r2SCAN+rVV10 run on TiO(CO₃) (P2₁2₁2₁, orthorhombic) finished: density = 3.20 g/cm³, energy relative to the most stable decomposition products = 36 meV/atom, E_coh per atom = 6.35 eV per atom
r²SCAN run on Mn₄GaSb (P-6m2, hexagonal), (10-11) facet finished: specific surface energy = 1.02 J m⁻²
r²SCAN run on Gd₂Nb₂O₇ (Fd-3m, cubic) finished: K_0 = 190 GPa
r2SCAN+rVV10 run on Cs₇Pb₇O₉(BO₃) (R3, rhombohedral) finished: magnetization M = 0.00 μ_B/atom
HSE06 fit to orders run on rhombohedral BiFeO3 (R3c), transition: Néel finished: molecular-field Néel point (HSE06 fit to ordered spin states) = 714 K, paramagnetic Curie temperature θ_p by energy-mapping analysis with HSE06 = -807 K, spin-wave bandwidth (HSE06, total-energy mapping) = 75 meV, spin-wave velocity v_sw from exchange constants fitted to magnetic orders in HSE06 = 26.5 km s⁻¹; vs measured: highest magnon energy = 72.5 meV (at 5 K, by inelastic neutron scattering, on co-aligned single crystals)
r2SCAN+rVV10 run on TiNb₄Te₈ (P6₃/mmc, hexagonal) finished: ΔH_f = -0.63 eV per atom
r2SCAN+U run on FeIn2AlO6 (Pmmn) finished: density = 5.98 g/cm³, energy relative to the most stable decomposition products = 24 meV/atom
HSE run on ZnGa₂O₂ (Pnnm, orthorhombic) finished: calculated minimum direct band gap = 0.38 eV
r²SCAN run on Sc₃ZrGeAs₃ (Pm-3m, cubic), (100) facet finished: specific surface energy = 0.79 J m⁻²
r²SCAN run on FeGa₂Sn (P-1, triclinic) finished: density = 6.83 g/cm³, energy relative to the most stable decomposition products = 106 meV/atom, E_coh per atom = 3.38 eV per atom, Fermi-level density of states = 0.15 per eV per atom
r2SCAN+U run on Ba₂FeCrO₅ (Ima2, orthorhombic) finished: magnetization M = 0.00 μ_B/atom
r2SCAN+U run on CeTm₂O₄ (Pnma, orthorhombic) (remark: 4f moments left out; the magnetic order is undecided) finished: magnetization M = 0.00 μ_B/atom
r²SCAN run on Y₂Cu₅Bi (Amm2, orthorhombic) finished: calculated electronic band gap = 0.00 eV
r²SCAN run on CaLa3NiPd11 (Fmm2), (111) surface, no spin finished: specific surface energy = 1.22 J m⁻²
HSE run on 1T-TiS2 (P-3m1) finished: calculated minimum direct band gap = 1.11 eV
HSE run on Ag3CdFe3F14 (R-3m) finished: calculated electronic band gap = 1.69 eV